Computed values

Measurements on PbTe3Tl4 (I4/mcm) find a = 8.841 Å (tetragonal). revTPSS predicts that tetragonal PbTe3Tl4 (space group I4/mcm) has a lattice constant a of 8.851 Å and a lattice constant c of 13.050 Å.
Measurements on I4Si (Pa-3) find a = 11.99 Å (cubic, X-ray diffraction). PBE+D3 predicts that cubic I4Si (space group Pa-3) has a lattice constant a of 11.789 Å.
optB88-vdW gives monoclinic B6Ba2H4O13 (space group P21) a lattice constant a of 6.838 Å, a lattice constant b of 8.745 Å, a lattice constant c of 8.462 Å and a cell angle β of 100.69 degrees.
DFT (r2SCAN) gives monoclinic Pt3Ta (space group P21/m) a lattice constant a of 4.900 Å, a lattice constant b of 5.574 Å, a lattice constant c of 9.340 Å and a cell angle β of 100.60 degrees.
r²SCAN+D4 predicts that monoclinic B2O10Pb4S (space group P21/c) has a lattice constant a of 6.965 Å, a lattice constant b of 15.837 Å, a lattice constant c of 9.599 Å and a cell angle β of 110.51 degrees.
In the lab, O3Pr2 (P-3m1) shows a = 3.85, c = 6 Å (powder X-ray diffraction). vdW-DF2 predicts that hexagonal O3Pr2 has a lattice constant a of 3.958 Å and a lattice constant c of 6.298 Å.
vdW-DF3-opt2 predicts that monoclinic AsCs3Nb2Se11 (space group Cc) has a lattice constant a of 15.143 Å, a lattice constant b of 13.711 Å, a lattice constant c of 10.143 Å and a cell angle β of 98.05 degrees.
DFT (LDA) gives orthorhombic Ir2S3 (space group Pbcn) a lattice constant a of 8.380 Å, a lattice constant b of 5.964 Å and a lattice constant c of 6.085 Å.
PBE+D3 gives monoclinic Ba2CuO6Te (space group C2/m) a lattice constant a of 10.396 Å, a lattice constant b of 5.710 Å, a lattice constant c of 10.189 Å and a cell angle β of 106.95 degrees.
Measurements on AlNdO3 (R-3c) find a = 5.319, c = 12.91 Å (rhombohedral, hexagonal cell). RPBE predicts that rhombohedral AlNdO3 has a lattice constant a of 5.429 Å and a lattice constant c of 13.126 Å.
Experiment gives MnPtSn (F-43m) a = 6.25 Å (cubic half-Heusler, 300 K, powder XRD). optB86b-vdW predicts that half-Heusler MnPtSn (space group F-43m) has a lattice constant a of 6.168 Å.
Experiment gives Li2ZnSnSe4 (Pc) a = 6.685, b = 7.03 Å (single crystal, 296 K, single-crystal X-ray diffraction, on the paper's own axes). BLYP predicts that Li2ZnSnSe4 (space group Pc) has a lattice constant a of 6.928 Å, a lattice constant b of 7.275 Å, a lattice constant c of 11.011 Å and a cell angle β of 128.93 degrees.
When GeO2 (P3121) is measured, a = 4.97, c = 5.65 Å (low-quartz structure, hexagonal). rev-vdW-DF2 predicts that α-quartz GeO2 (space group P3121) has a lattice constant a of 4.977 Å and a lattice constant c of 5.713 Å.
Measurements on ScCl3 (R-3) find a = 6.378, c = 17.79 Å (293 K, diffraction). DFT (r2SCAN) gives ScCl3 (space group R-3) a lattice constant a of 6.414 Å and a lattice constant c of 18.350 Å.
Experiment gives YIr2 (Fd-3m) a = 7.5 Å (diffraction). r²SCAN+D3 gives C15 YIr2 (space group Fd-3m) a lattice constant a of 7.509 Å.
Experiment gives FeKO2 (Pbca) a = 5.577, b = 11.227, c = 15.89 Å (diffraction, on the paper's own axes). PBE+U predicts that orthorhombic FeKO2 (space group Pbca) has a lattice constant a of 5.713 Å, a lattice constant b of 11.415 Å and a lattice constant c of 16.070 Å.
Measurements on Bi12GeO20 (I23) find a = 10.146 Å (body-centred cubic). r²SCAN+D4 gives sillenite-type Bi12GeO20 a lattice constant a of 10.139 Å.
Experiment gives AuTm (Pm-3m) a = 3.516 Å (CsCl type, 298 K). DFT-PBEsol gives B2 AuTm a lattice constant a of 3.495 Å.
As measured, Ni5Zr (F-43m) has a = 6.71 Å (powder X-ray diffraction). DFT (LDA) predicts that AuBe5-type Ni5Zr has a lattice constant a of 6.539 Å.
vdW-DF2 gives Pb2O3 (space group P21/c) a lattice constant a of 7.856 Å, a lattice constant b of 5.917 Å, a lattice constant c of 8.092 Å and a cell angle β of 112.57 degrees.
When MnO3Y (P63cm) is measured, a = 6.142, c = 11.416 Å (hexagonal, single crystal, 298 K, after strong-gravity treatment at 400 C, single-crystal X-ray diffraction). B3LYP gives hexagonal MnO3Y (space group P63cm) a lattice constant a of 6.179 Å and a lattice constant c of 11.469 Å.
Experiment gives Hf3N4 (I-43d) a = 6.701 Å (Th3P4 type). rev-vdW-DF2 predicts that cubic Hf3N4 (space group I-43d) has a lattice constant a of 6.687 Å.
Experiment gives O7Re2 (P212121) a = 5.448, b = 12.508, c = 15.196 Å (diffraction, on the paper's own axes). r²SCAN+rVV10 predicts that orthorhombic O7Re2 (space group P212121) has a lattice constant a of 5.391 Å, a lattice constant b of 12.309 Å and a lattice constant c of 15.021 Å.
In the lab, S2Zr (P-3m1) shows a = 3.662 Å (hexagonal). PBE+D3 predicts that 1T-S2Zr has a lattice constant a of 3.635 Å and a lattice constant c of 5.720 Å.